cubic Cu₂O in Pn3̄m by GGA-PBEsol → mean atomic volume 13 Å^3/atom [lab value: volume = 12.96 Å³/atom (diffraction)]
InCuF2Cl2 in P4mm by r2SCAN+rVV10 → mean atomic volume 16 Å^3/atom